First-principles data

When TiNbC2 (space group P4/mmm, #123) is calculated with revPBE, the electronic density of states near the Fermi level (within about 0.2 eV) is 0.329 states/eV per atom, the mean Fermi speed is 6.146 10⁵ m/s, the G_Hill is 204.6 GPa, the VRH-averaged elastic modulus E is 490.8 GPa, the C11 is 535.7 GPa and the C12 is 169.3 GPa.
When SnSiS4 (space group P-4m2, #115) is calculated with LDA, the formation enthalpy is -0.50 eV/atom.
When o-silicon diphosphide (space group Pbam, #55) (+1.5% shear deformation between [010] and [001]) is calculated with r2SCAN+D3(BJ), the ⟨dNN⟩ is 2.241 Å, the shortest bond length from P to its first coordination sphere is 2.233 Å and the first-shell P bond distance (max.) is 2.327 Å.
When MgCd2ZnS4 (space group Cm) is calculated with vdW-DF-C09, the formation enthalpy is -0.97 eV/atom.
When Y2CH2 (space group I-4m2, #119) is calculated with r²SCAN, the electron band mass is 1.50 mₑ.
We ran PW91 on Ga2Al3Sb5 (space group I-4m2, #119) (under an applied pressure of 6 GPa) and found that its electron band mass is 0.29 mₑ.
We ran LDA on SnSi7 (space group P2_1/m, #11) (+0.8% uniaxial deformation along [001]) and found that its average volume per atom is 21.3 Å³ per atom.
We ran rSCAN on AlNbO4 (space group P-4m2) and found that its calculated direct gap Eg,dir is 2.647 eV.
When B2 HfRu (space group Pm-3m, #221) is calculated with GGA-PBE, the electronic density of states near the Fermi level (within about 0.2 eV) is 0.215 states/eV per atom and the mean Fermi speed is 6.270 10⁵ m/s.
We ran r²SCAN on In5P3As2 (space group R3m, #160) and found that its average volume per atom is 26.8 Å³ per atom.
When TiVO4 (space group Pc, #7) is calculated with GGA-PBE, the electronic density of states near the Fermi level (within about 0.4 eV) is 0.358 states/eV per atom, the spin polarization ratio near the Fermi energy is 91.95 % and the largest local spin magnetic moment μ_spin is 0.910 μB.
We ran PBE+U on Ca3NdMn2O8 (space group P4mm, #99) and found that its average volume per atom is 12.6 Å³ per atom.
When Heusler NbRu2Al is calculated with r2SCAN+SOC, the electronic density of states near the Fermi level (within about 0.2 eV) is 0.039 states/eV per atom.
We ran r²SCAN on MgZnO2 (space group P-6m2, #187) (-0.8% uniaxial deformation along [0001]) and found that its average volume per atom is 11.1 Å³ per atom.
We ran PET-OMAD-S (machine-learned potential) on a sheet of SnGeSSe (+1% biaxial strain in its plane) and found that its E_strain is 1.424 meV atom⁻¹ and its mean in-plane 2D stress (positive = tensile) is 0.519 N/m.
We ran PET-OMAD-S (machine-learned potential) on ZrTi2NbSi8 (space group Amm2) (remark: without LO-TO splitting) and found that its top zone-centre optical mode is 450 cm-1.
We ran SCAN on wurtzite BP (space group P63mc) (-1% biaxial strain in the (0001) plane) and found that its average volume per atom is 11.3 Å³ per atom. As measured, unstrained BP (F-43m) has a volume of 11.77 Å³/atom (diffraction).
We ran GGA-PBE on Pb3Ti2O7 (space group I4/mmm) and found that its hole conductivity effective mass (directional harmonic mean) is 0.466 mₑ.
When Ba3Mn2O5 (space group Immm, #71) is calculated with PBE+U, the a is 3.796 Å, the b is 4.201 Å and the unit-cell edge length c is 21.98 Å.
We ran PET-OMAD-S (machine-learned potential) on cubic K3Sb (space group Fm-3m) (at 4 GPa) and found that its lowest ω_opt(Γ) (< 0 if imaginary) is 93.09 cm-1.
We ran r²SCAN on PdCo2Ni (space group Pmm2, #25) (remark: doubtful: it includes the strain energy of another functional's geometry) and found that its formation enthalpy is 0.06 eV/atom.
We ran GGA-PBE on SrMn2O4 (space group C2/c, #15) (+1% uniaxial deformation along [100]) (remark: doubtful) and found that its hole conductivity effective mass (directional harmonic mean) is 2.335 mₑ.
When cubic rubidium hexafluoromanganate(IV) ((111) in-plane biaxial strain of -1.6%) is calculated with HSEsol, the net spin moment is 0.33 μB/atom.
We ran r2SCAN+D3(BJ) on Zn2PCl (space group P3m1) (+3% biaxial strain in the (0001) plane) and found that its average volume per atom is 22.7 Å³ per atom.
We ran r²SCAN on HfTiO4 (space group C2/m) and found that its formation enthalpy is -3.59 eV/atom. In experiments on HfTiO4 (orthorhombic alpha-PbO2 type, disordered, Pbcn), the formation enthalpy is -2034 kJ/mol (powder, 298 K, oxide-melt solution calorimetry with tabulated oxide enthalpies).
When YFeNi4Se8 (space group F-43m, #216) (under an applied pressure of 6 GPa) is calculated with GGA-PBEsol, the net spin moment is 0.06 μB/atom.
We ran SCAN on 2H-tungsten disulfide and found that its calculated band-gap energy is 1.14 eV. When it is measured, the band gap is 1.4 eV (indirect, bulk).
We ran rSCAN on an atomically thin sheet of CrMoO6 (+1% in-plane biaxial strain) and found that its calculated band-gap energy is 1.44 eV.
When tungsten phosphide (space group P-6m2, #187) is calculated with r²SCAN, the electronic density of states near the Fermi level (within about 0.2 eV) is 0.352 states/eV per atom and the mean Fermi speed is 7.209 10⁵ m/s.
When Ba2TiRuO6 (space group P4/mmm, #123) is calculated with SevenNet-l3i5 (machine-learned potential), the formation enthalpy is -2.40 eV/atom.
We ran r²SCAN on Pt3Au (space group Pm-3m, #221) (remark: doubtful) and found that its mean Fermi speed is 3.822 10⁵ m/s.
We ran LDA on Hf3NbN4 (space group R-3m, #166) and found that its electronic density of states near the Fermi level (within about 0.2 eV) is 0.345 states/eV per atom.